crystal; symmetry; system; method; remark; result; experimental value
Mg₂TiO₄ (dimagnesium titanate); P3̄m1; [11̄00]–[0001] shear strain: +1.5%; HSE06+BSE; -; "ground-state direct-exciton binding energy 1.923 eV; first bright exciton energy EX 4.444 eV; n(589 nm) with excitonic effects 1.918"; unstrained Mg2TiO4 (cubic, Fd-3m): refractive index = 1.959 (at 589 nm)
CsRhSe₂; R3̄m; -; HSE; -; calculated direct gap Eg,dir 1.779 eV; -
Zn₃GeN; Pm3̄m; -; r2SCAN+SOC; -; ΔHf 0.38 eV per atom; -
LuScV2O8; I-4m2; -; AM05; -; calculated band gap 2.67 eV; -
V4GeSiN2; P-6m2; -; GGA-PBEsol; -; ΔHf -0.89 eV per atom; -
MgHfZnGa; Pmmm; (010)-plane biaxial strain: +1.5%; GGA-PBEsol; -; "near-Fermi-level density of states (DOS, window half-width ≈ 0.2 eV) 0.339 states/eV per atom; ⟨vF⟩ 6.225 10⁵ m/s; strain energy Es 4.260 meV atom⁻¹; mean in-plane normal stress in the tension-positive convention 2.595 GPa"; -
Mg₂HfZr₇Zn₂; I4mm; -; HSEsol; -; calculated band gap 0.00 eV; -
Zr5Zn; P-62m; -; r²SCAN; -; "lattice parameter a 5.450 Å; unit-cell edge length c 5.095 Å; mass per unit volume 6.608 g/cm3; mean nearest-neighbour distance 3.054 Å"; -
BaZn; Pm3̄m; -; BLYP; doubtful: it relaxed to a cell whose proportions differ from the given one's by over 8%; "in-plane ρλ product 13.70 10⁻¹⁶ Ω m²; c-axis resistivity scaling figure of merit (ρ0λ) 12.63 10⁻¹⁶ Ω m²"; -
Rb₂AgNbO₄; I4̄2m; -; DFT-LDA; doubtful: it includes the strain energy of another functional's geometry; ΔHf -1.99 eV per atom; -
Ti₂MoCN₂; I4/mmm; -; GGA-PBEsol; -; ΔHf -1.25 eV per atom; -
GaAlB₂P₄; Amm2; (001)-plane biaxial strain: -2%; vdW-DF2; -; cell volume per atom 16.3 Å3/atom; -
anti-rutile dititanium nitride; -; (110)-plane biaxial strain: -3%; MACE-MPA-0 (machine-learned potential); -; cell volume per atom 11.8 Å3/atom; unstrained Ti2N (P42/mnm): volume = 12.37 Å³/atom (diffraction)
YSH; P6̄m2; -; HSE; doubtful: it includes the strain energy of another functional's geometry; ΔHf -1.73 eV per atom; -
MgCdZn2Te4; R3m; -; r²SCAN; -; "lattice parameter a 4.455 Å; unit-cell edge length c 43.98 Å; mass per unit volume 5.126 g/cm3; mean nearest-neighbour distance 2.693 Å"; -
Mg₅ZnS₂Te₄; P3m1; (0001)-plane biaxial strain: -1.2%; AM05; -; cell volume per atom 29.1 Å3/atom; -
RhZn₂Ga; P6₃/mmc; -; GGA-PBEsol; without LO-TO splitting; highest optical phonon frequency at Γ 265 cm^-1; -
Sc2GaP; Cmcm; +1% biaxial strain in the (001) plane; r²SCAN; -; "longest Ga bond length in the first coordination shell 3.173 Å; strain perpendicular to the (001) plane -0.858 %"; -
L12 VPt₃; -; -; CHGNet 0.3.0 (machine-learned potential); -; lowest zone-center optical phonon frequency (negative if imaginary) 52.31 cm^-1; -
Ca₄BiTeSBr; I4̄m2; -; rev-vdW-DF2; -; ΔHf -1.68 eV per atom; -
NaGaPbO₄; I4̄; -; r²SCAN; -; hole effective mass mh* harmonically averaged over directions 1.134 mₑ; -
Sn₃Ge; C2/m; -; GGA-PBEsol; -; cell volume per atom 31.7 Å3/atom; -
RbYO2; P63/mmc; -; PET-OMat-S (machine-learned potential); -; "single-crystal elastic constant C44 25.67 GPa; ν (Hill average) 0.260; longitudinal sound velocity vl (polycrystalline) 5.265 km/s; polycrystalline shear wave velocity 2.999 km/s; ΘD (elastic) 382.8 K"; -
ScPt₂Sn; I4/mmm; -; r2SCAN+SOC; -; cell volume per atom 17.7 Å3/atom; ScPt2Sn (Fm-3m): volume = 17.28 Å³/atom (diffraction)